Simulation summary

compound; symmetry; case; method; remark; result; experiment
trigonal Zn2LaBaSi2; P-3m1, no. 164; (0001) biaxial strain, ε = +2%; PBEsol; -; lowest zone-center optical phonon frequency (negative if imaginary) 71.17 cm⁻¹; -
D03 AlCu3; -; +2% [001] uniaxial strain; AM05; -; lowest zone-center optical phonon frequency (negative if imaginary) 161.6 cm⁻¹; -
tetragonal PtIr4; I4/m, no. 87; -; LDA; -; calculated VBM–CBM gap 0.00 eV; -
orthorhombic AlCuNi; Cmcm, no. 63; (010) biaxial strain, ε = +2.4%; LDA; -; cell volume per atom 11.6 Å³ per atom; -
orthorhombic Bi2SrS4; Cmcm, no. 63; -; HSE06; -; calculated lowest direct band-gap energy E_dir 1.575 eV; -
rhombohedral ordered Sr0.5Ca1.5P; R-3m, no. 166; -; r2SCAN+rVV10; -; cell volume per atom 36.5 Å³ per atom; -
layered LCO; -; +2.4% [1-100] uniaxial strain; PET-MAD-S 1.6+D3(BJ) (machine-learned potential); -; "average lattice thermal conductivity at 300 K 23.89 W/(m K); phonon thermal conductivity κ_ph in the plane normal to c at 300 K 32.30 W/(m K); lattice thermal conductivity parallel to c (300 K) 7.091 W/(m K); average lattice thermal conductivity of the isotopically pure crystal at 300 K 24.35 W/(m K)"; unstrained LiCoO2 (R-3m): thermal conductivity 4 W/(m K) (polycrystal, 280 K, steady-state)
tetragonal Ag2Au2Ca; I4/mmm, no. 139; -; MS-B86bl; -; formation energy from the elements -0.38 eV per atom; -
LuSbO4; P2/c; -; PBEsol; -; Θ_D (elastic) 383.7 K; -
tetragonal W2V; I4/mmm, no. 139; strained +3% in shear between [001] and [110]; PBEsol; -; lowest zone-center optical phonon frequency (negative if imaginary) 165.2 cm⁻¹; -
orthorhombic Au3PdScHf; Imm2, no. 44; -; PET-OMat-S (machine-learned potential); -; formation energy from the elements -0.80 eV per atom; -
tetragonal NbTi2Si2; P4/mbm, no. 127; -1.5% [110] uniaxial strain; HSE12s+SOC; -; cell volume per atom 15.0 Å³ per atom; -
MgCd3S4; P3m1; +3% uniaxial strain along [0001], other dimensions held; PET-OMAD-S+D3(BJ) (machine-learned potential); -; "strain-induced change in total energy 6.092 meV/atom; axial stress under uniaxial loading (tensile positive) 2.747 GPa"; -
Ti2GaAl3; Cmmm; -; r2SCAN; -; "density of states N(E) averaged over approximately E_F ± 0.2 eV 0.391 states/eV per atom; direction-averaged ω_p 3.780 eV; direction-averaged ρλ 17.73 10⁻¹⁶ Ω m²"; -
monoclinic Ti3Se2S4; C2/m, no. 12; external pressure of 1 GPa; LDA; -; density of states N(E) averaged over approximately E_F ± 0.2 eV 0.254 states/eV per atom; -
Sr2HfTe4; Pbam; -; PBEsol; doubtful: the gap is so narrow that the bands may be inverted; m_e* 0.36 mₑ; -